1. Hf2Mn (space group Fd-3m), double counting: fixed, kelvin: 600: r2SCAN+DMFT at 600 K with a fixed double counting magnetic ions' share of the states at the poorer edge of the gap by DMFT, taken as 0 if there is no gap or a wide band sets it 0.00 %
2. MgGa₂SiN₄ (space group I4̄2m): hybrid DFT (HSE06) calculated least direct gap 4.37 eV, calculated band gap with spin-orbit coupling 4.18 eV
3. TiVC₂ (titanium vanadium carbide) (space group R3̄m): DFT (r2SCAN) volume 9.5 Å³ per atom
4. orthorhombic CaZrO₃ (space group Pnma): DFT (r2SCAN) energy of formation -3.60 eV per atom [observed: formation enthalpy = -1776 kJ/mol (powder, 298.15 K, hydrofluoric acid solution calorimetry)]